Calculated properties

## BaAlPb (P-6m2, hexagonal)
r²SCAN results
bulk modulus B: 35 GPa

## KNbO3 (Pm-3m), -1% biaxial strain in the (001) plane
LAK results
strain energy per atom: 4.292 meV/atom
avg. in-plane stress (+ = tension): -4.831 GPa

## Fe2O3 (iron(III) oxide) (R-3c, rhombohedral), -1.5% biaxial strain in the (0001) plane
rigid-ion Morse (force field) results
average volume per atom: 9.3 Å^3/atom
measured: unstrained Fe2O3 (C2/c): volume = 10.07 Å³/atom (293 K, diffraction)

## LiAlHf2O6 (P4/mmm)
HSE06 results
computed lowest direct bandgap: 1.515 eV

## MgCdZnS3 (P3m1, trigonal)
SevenNet-l3i5 (machine-learned potential) results
remark: without LO-TO splitting
highest Γ-point phonon frequency: 350 1/cm

## Sr2BiNbO6 (P4/mmm, tetragonal)
optB86b-vdW results
N(E) within ~0.2 eV of EF: 0.131 states/eV per atom

## SnCdSeTe (R3m, rhombohedral), on the lattice of SnGeSeTe
r²SCAN results
N(E) within ~0.2 eV of EF: 0.080 states/eV per atom

## ordered In0.5Al0.5N (P3m1, trigonal), at 3 GPa
PET-OMat-S (machine-learned potential) results
average volume per atom: 13.0 Å^3/atom

## Mn6IrPt (P-6m2, hexagonal)
vdW-DF-C09 results
remark: doubtful: it includes the strain energy of another functional's geometry
heat of formation: -0.22 eV per atom

## GaBNP (P3m1, trigonal)
PBEsol results
lowest optical-branch frequency at the BZ center (negative for an imaginary mode): 153.7 1/cm

## LaScO3 (lanthanum scandate) (P21/m, monoclinic)
PBE results
remark: doubtful
hole effective mass (harmonic mean over directions): 2.346 m_0

## Al2ZrO5 (Cmcm), +1% biaxial strain in the (001) plane
PBEsol results
average volume per atom: 11.2 Å^3/atom

## ordered TaW0.5Mo0.5S4 (Cm, monoclinic), +0.8% biaxial strain in the (001) plane
PBE+D3(BJ) results
average volume per atom: 18.3 Å^3/atom

## ordered Hf0.5Ti0.5V2H4 (I-4, tetragonal)
r²SCAN results
computed electronic band gap: 0.00 eV

## ordered CdTe0.25Se0.75 (P-43m, cubic)
HSE06@PBE results
computed electronic band gap: 1.28 eV

## WSeTe, atomically thin sheet, +3% biaxial strain in its plane
HSE06@PBE results
computed lowest direct bandgap: 1.445 eV